First-principles data

ordered Cd₀.₇₅Zn₀.₂₅S in R3̄m was studied in SCAN+rVV10, where its median of the energy distribution of optical transitions equals 4.971 eV. Within PBEsol+D3(BJ)-ATM, ordered Ga₁.₅Al₁.₅P₂N in P3m1 (-1.2% isotropic strain within the (112̄0) plane) is found to have a total energy per atom referenced to zero strain of 3.237 meV/atom and a half-trace of the in-plane stress tensor (compression negative) of -2.748 GPa. CrAsS4 in C2/m (started as C2/m (form 1)) was studied in DFT-r2SCAN, where its magnetization M equals 0.50 μ_B/atom. Within MACE-MPA-0 (machine-learned potential), beta-CuCNS in R3m (-0.8% [112̄0] uniaxial strain) is found to have an average volume per atom of 17.9 Å^3/atom. Measurements on unstrained CuCNS (Pbca) find a volume of 16.53 Å³/atom (diffraction). HfIn₂SiO₇ in Cm (+1.6% [001] uniaxial strain, lateral dimensions fixed) was studied in PET-OMAD-S (machine-learned potential), where its total energy per atom referenced to zero strain equals 1.703 meV/atom and its uniaxial stress (+ tensile, − compressive) equals 2.509 GPa. Within rev-vdW-DF2, Ba2SOCl2 in C2 (remark: doubtful) is found to have a hole effective mass mh* harmonically averaged over directions of 2.652 m₀. Sc4PdPt2Ga in R-3m was studied in DFT-r2SCAN, where its DOS within ~0.2 eV of EF equals 0.518 states/eV per atom, its Hill shear modulus equals 42.87 GPa, its Hill Young's modulus EH equals 115.5 GPa, its stiffness matrix element C11 equals 192.5 GPa, its stiffness matrix element C12 equals 98.14 GPa and its stiffness matrix element C13 equals 87.84 GPa. LaSrNaBr₆ in P3 was studied in DFT-HSE06, where its calculated Eg equals 5.21 eV. Cu₄Co₃Fe₃ in P3m1 was studied in MACE-MPA-0 (machine-learned potential), where its lowest optical-branch frequency at the BZ center (negative for an imaginary mode) equals 29.78 cm⁻¹. Within SevenNet-0 (machine-learned potential), Ni₂HfSb in Fm3̄m is found to have a formation energy per atom of -0.40 eV/atom. Within LAK, HfTaV2Ge2 in P4mm is found to have an average volume per atom of 16.3 Å^3/atom. Within evGW0@r2SCAN, magnesium germanium nitride in Cm is found to have a calculated Eg of 3.28 eV. In the lab, MgGeN2 (Pna21) shows a band gap of 4.28 eV (film, optical transmittance). epsilon-SnAg₃ in Pmmn (-1% isotropic strain within the (100) plane) was studied in DFT-PBEsol, where its calculated Eg equals 0.00 eV. Experiment gives unstrained SnAg3 (Pmmn) a band gap of 0 eV (a metal, no gap). MoTi₄GeSi₂ in Imm2 (+1.2% isotropic strain within the (001) plane) was studied in HISS, where its average volume per atom equals 15.0 Å^3/atom. Within DFT-r2SCAN, Lu₂S₂Te in Immm is found to have a crystallographic density Dx of 6.367 g/cm³, a mean distance to the closest neighbouring atom of 2.735 Å, a length of lattice vector a of 4.082 Å, a unit-cell parameter b of 5.265 Å, a c-axis length of 13.15 Å and a mean distance d_avg of the 6 nearest atoms from the Lu site of 2.783 Å. silane in I4̄3m was studied in HSE06+D3, where its calculated Eg equals 8.26 eV. Al₉NiRu₂Ti₄ in P4mm was studied in DFT-PBEsol, where its DOS within ~0.4 eV of EF equals 0.693 states/eV per atom, its Hill shear modulus equals 68.88 GPa, its Hill Young's modulus EH equals 177.4 GPa, its stiffness matrix element C11 equals 210.9 GPa, its stiffness matrix element C12 equals 94.18 GPa and its stiffness matrix element C13 equals 114.4 GPa. Cu₂AuGeTe₄ in I4̄2m (+3% isotropic strain within the (001) plane) was studied in DFT-PBEsol, where its average volume per atom equals 27.2 Å^3/atom. SnInAu in R3m was studied in DFT (LDA) (remark: doubtful), where its Fermi-surface average of vF equals 10.38 10⁵ m/s. Within v2-sregTM, GaAu₂Ge₂ in Cmc2₁ is found to have a DOS within ~0.2 eV of EF of 0.281 states/eV per atom. Within MACE-MPA-0 (machine-learned potential), V2CrRh9 in P4/mmm is found to have a lowest optical-branch frequency at the BZ center (negative for an imaginary mode) of 103.4 cm⁻¹. D022 Mn3Ga in I4/mmm (at 4 GPa) was studied in PBEsol+DMFT, where its maximum dynamically screened moment of a d shell in the paramagnetic state equals 2.454 μ_B and its maximum equal-time d-shell moment equals 2.956 μ_B. Within DFT-r2SCAN, cubic double perovskite UZnBa₂O₆ is found to have an average volume per atom of 14.8 Å^3/atom. ordered GaSe₀.₅S₀.₅ in P2/m was studied in MS-B86bl, where its calculated Eg equals 1.58 eV.